Calculated properties

## Ga2Te3 (space group I4_1md), -1.5% equibiaxial strain in (001)
HISS results
theoretical Eg (direct): 1.956 eV

## Cd2HgSe3 (space group Imm2)
DD-r2SCANH results
theoretical Eg (direct): 1.030 eV

## Zr2Pt2GeC (space group R3m)
HSE06 results
theoretical Eg (direct): 0.752 eV

## cubic BAs (space group F-43m), +1% uniaxial strain along [001]
evGW0@r2SCAN results
theoretical Eg (direct): 4.250 eV
expt.: unstrained BAs (zinc blende, F-43m): smallest direct gap 4.12 eV (300 K, spectroscopic ellipsometry)

## AcAlF6 (space group R-3m), at 8 GPa
r2SCAN results
theoretical Eg (direct): 9.023 eV

## MgO (space group P3m1), strained +1.2% in shear between [1-100] and [11-20]
PBEsol+D3 results
theoretical Eg (direct): 3.492 eV
expt.: unstrained MgO (Fm-3m): band gap 7.8 eV

## AlN (space group P4_2/mnm)
DD-r2SCANH results
theoretical Eg (direct): 6.161 eV
expt.: AlN (F-43m): smallest direct gap 5.93 eV (film, spectroscopic ellipsometry)

## GaAl2N3 (space group Immm), +1.5% equibiaxial strain in (010)
HSEsol results
theoretical Eg (direct): 3.885 eV
expt.: GaAl2N3 (alloy, P63mc): band gap 4.87 eV (film, optical transmittance and reflectance)

## LiTaSe2 (space group P-6m2)
HSE06 results
theoretical Eg (direct): 1.938 eV
hole effective mass (harmonic mean over directions): 0.744 m_0

## MgAg2SiS4 (space group I-42m), P = 2 GPa
RS-DDH+SOC results
theoretical Eg (direct): 3.053 eV

## BiGa2Al3As6 (space group P3m1)
LDA results
remark: doubtful: the gap is so narrow that the bands may be crossed or inverted
theoretical Eg (direct): 0.547 eV

## BaSr3O4 (space group Cmmm)
r2SCAN results
theoretical Eg (direct): 3.165 eV

## GaAlSb2 (space group R3m), +1.2% biaxial strain in the (0001) plane
HSE06 results
theoretical Eg (direct): 0.698 eV

## inverse perovskite Sr3PbO
HSE06 results
theoretical Eg (direct): 0.211 eV

## MgCd2WO6 (space group R3), P = 5 GPa
PBEsol results
theoretical Eg (direct): 2.655 eV

## Sn2Cd3STe4 (space group R3m)
HSE06 results
theoretical Eg (direct): 1.576 eV

## HfSn2PtS8 (space group C2/m), -1.5% biaxial strain in the (100) plane
DD-r2SCANH+SOC results
theoretical Eg (direct): 1.851 eV

## ScInN2 (space group R3m)
HSE06 results
theoretical Eg (direct): 2.296 eV

## MgGeP2 (space group P-4m2), -1.5% axial strain along [100] at fixed cross-section
HSE03 results
theoretical Eg (direct): 0.870 eV
E_strained − E_unstrained: 2.263 meV atom⁻¹
σ_uniaxial (tensile > 0): -2.136 GPa
expt.: unstrained MgGeP2 (sphalerite, F-43m): band gap 2.0 eV

## RbHgBiBr3Cl3 (space group P1)
r2SCAN0 results
theoretical Eg (direct): 4.917 eV

## Mg5ZnO6 (space group P-3m1), +1.5% equibiaxial strain in (0001)
revM11 results
theoretical Eg (direct): 11.32 eV

## Ga4NP2As (space group Pmm2), keeping the Al4NP2As lattice
TM results
theoretical Eg (direct): 0.484 eV

## Sc2AlN3 (space group C2/m), strained +2.25% in shear between [010] and [100]
DD-r2SCANH results
theoretical Eg (direct): 2.554 eV

## InGaN2 (space group R-3m), -0.8% equibiaxial strain in (10-10)
N12 results
theoretical Eg (direct): 0.849 eV
expt.: In0.5Ga0.5N (alloy, wurtzite, P63mc): band gap 1.75 eV (film, 295 K, optical absorption)